| Formula | Space group | Method | Remark | Result | expt. |
|---|---|---|---|---|---|
| ClH<sub>4</sub>NO<sub>2</sub> | P-42<sub>1</sub>m, #113 | r2SCAN+D4 | - | volume 9.1 A^3/atom | - |
| Te<sub>2</sub>TlY | R-3m, #166 | r2SCAN+rVV10 | - | enthalpy of formation -1.25 eV atom⁻¹ | - |
| Br<sub>5</sub>Cs<sub>2</sub>La | P2<sub>1</sub>/m, #11 | DFT-HSE06 | - | calculated bandgap 5.38 eV | - |
| O<sub>13</sub>Pb<sub>3</sub>Sb<sub>2</sub>Ta<sub>2</sub> | Cm, #8 | DFT-r2SCAN | - | volume 14.6 A^3/atom | - |
| UNiC2 | P4/nmm | DFT-r2SCAN | - | ρ 11.85 g cm⁻³; ΔE vs. competing phases 20 meV per atom; cohesive energy 6.54 eV atom⁻¹; DOS at the Fermi level 0.28 per eV per atom | - |
| NdRu2Ga5 | Immm | the learned potential PET-OMat, at its own relaxed structure and not DFT's | - | MLIP-relaxed volume 18.37 A^3/atom; formation energy after relaxation with a machine-learned potential only -0.377 eV atom⁻¹; E<sub>hull</sub> (ML potential only, no DFT relaxation) 111 meV per atom | - |
| ordered Cs<sub>0.5</sub>Rb<sub>0.5</sub> | Fm-3m, #225 | DFT-PBE | - | calculated bandgap 0.00 eV | - |
| cobalt(III) oxide hydroxide | P2<sub>1</sub>/c, #14 | r2SCAN+rVV10 | - | total magnetic moment per atom 0.00 μB/atom | - |
| Sr2Au2ZnAs | Pmma | DFT-r2SCAN | - | total magnetic moment per atom 0.00 μB/atom | - |
| Br<sub>5</sub>IrS | P-1, #2 | DFT (LDA) | - | total magnetic moment per atom 0.00 μB/atom | - |
| MnO<sub>3</sub>Tc | R3, #146 | r2SCAN+U | - | volume 11.2 A^3/atom | - |
| KMg<sub>2</sub>O<sub>4</sub>Yb | P4/mmm, #123 | DFT-r2SCAN | - | ρ 5.02 g cm⁻³; ΔE vs. competing phases 353 meV per atom; cohesive energy 4.73 eV atom⁻¹ | - |
| CoRh<sub>9</sub> | C2/m, #12 | DFT-PBE | - | enthalpy of formation 0.02 eV atom⁻¹ | - |
| vacancy-ordered double perovskite caesium hexachloromolybdate(IV) | - | DFT-PBE | - | largest atomic magnetic moment 1.34 Bohr magnetons; volume magnetization μ<sub>0M</sub> 0.08 T; abs(P(E<sub>F</sub>)) 100 %; energy of the lowest non-ferromagnetic order relative to the ferromagnetic state 19 meV per magnetic atom | - |
| UO2(OH) | I4/m | r2SCAN+U | - | enthalpy of formation -2.72 eV atom⁻¹ | - |
| rock-salt KBr | Fm-3m | HSEsol | - | enthalpy of formation -1.89 eV atom⁻¹ | formation enthalpy = -2.04 eV/atom (298 K) |
| LiTlSnO4 | Imma | DFT-r2SCAN | - | total magnetic moment per atom 0.00 μB/atom | - |
| TlInS2 | I-42d | HSE06 with spin-orbit coupling | - | calculated bandgap 2.61 eV | TlInS2 (layered, C2/c): band gap = 2.28 eV (fundamental absorption edge) |
| Ba2BeGe3 | P6/mmm | r2SCAN+rVV10 | - | enthalpy of formation -0.55 eV atom⁻¹ | - |
| Cs2CuAgH4 | C2 | DFT-r2SCAN | - | total magnetic moment per atom 0.00 μB/atom | - |
| monoclinic zirconium(IV) oxide | - | r2SCAN+rVV10 | - | volume 11.7 A^3/atom | volume = 11.88 Å³/atom (diffraction) |
| Li3Cd | Pm-3m | DFT-r2SCAN | - | ρ 2.98 g cm⁻³; ΔE vs. competing phases 17 meV per atom; cohesive energy 1.60 eV atom⁻¹; DOS at the Fermi level 0.39 per eV per atom | - |
| Ni9Si2O15 | P1 | r2SCAN+U | - | enthalpy of formation -1.48 eV atom⁻¹ | - |
| PaPtZn | P63/mmc | DFT-r2SCAN | the magnetic order is undecided | total magnetic moment per atom 0.31 μB/atom | - |